Formula & Symmetry & System & expt. & Method & Result \\
\hline
rutile-type ruthenium dioxide & - & Bi incorporated on the Ru sublattice, x_Bi = 25% & - & PBE & DOS within ~0.4 eV of E$_{F}$ 0.649 states/eV per atom \\
MoSeTe & P6$_{3}$mc & - & - & HSEsol & calculated band gap E$_{g}$ 0.9 eV \\
Pt2Ga3 & P-3m1 & (0001) surface, 5.2 Å film & - & optB88-vdW & DOS within ~0.2 eV of E$_{F}$ 0.427 states/eV per atom \\
BiGaO3 & C2/m & (001) surface, 20.7 Å film & - & PBE & mean nearest-neighbour distance 2.049 Å; separation of the film's two opposite outermost atomic planes 18.17 Å \\
O$_{3}$Pb$_{2}$Zn & P4mm & Tl incorporated on the Pb sublattice (site 1 of 4), x_Tl = 25% & - & PBE & calculated ε(lowest unoccupied) − ε(highest occupied) 0.000 eV \\
MgS & P63mc & - & MgS (Fm-3m): volume 17.61 Å³/atom (diffraction) & PET-OMat-S (machine-learned potential) & atomic volume 23 Å3/atom \\
AlGaN$_{2}$ & P3m1 & - & - & SevenNet-l3i5 (machine-learned potential) & atomic volume 11 Å3/atom \\
In3Ga2P2As3 & R3m & (11-20) surface, 6.2 Å film & - & r2SCAN & electron affinity χ 4.6 eV \\